First-principles data

Bi2KO6Ru in R3, -3.6% biaxial strain in the (0001) plane; PBEsol+DMFT; largest long-lived d-shell local moment in the paramagnetic state 1.703 μ_B; max. d-shell μ_inst 2.178 μ_B
PdIn in Pm-3m; DFT (PBEsol); electronic density of states near the Fermi level (within about 0.2 eV) 0.343 states/eV per atom; Fermi-surface average of vF 10.10 10⁵ m/s
H6N4NiO4 in C2/m; DFT-LDA (remark: doubtful); directional harmonic mean hole mass ⟨1/mh*⟩⁻¹ 6.147 m0
ClHOSr in C2/m; DD-r²SCANH; calculated minimum vertical band gap 8.333 eV
C3NbV5 in P31m; DFT (PBEsol); bulk modulus 231 GPa
CdLiYb in P-6m2; DFT (r2SCAN); unit-cell edge length a 4.922 Å; c 10.74 Å; density ρ 6.464 g/cc; average nearest-neighbour interatomic distance 3.004 Å; minimum first-shell distance around Yb 3.312 Å; longest Yb–neighbour distance in the first coordination sphere 3.587 Å
Ag2Br6Mo in R-3, +0.5% uniaxial strain along [11-20]; hybrid DFT (HSE06); largest atomic spin magnetic moment 1.853 μ_B
AuCaIn in Pnma, at 2 GPa; PET-OMAD-S (machine-learned potential); average volume per atom 22.5 Å^3/atom; vs measured: AuCaIn (Pnma) at ambient pressure: volume 23.72 Å³/atom (diffraction)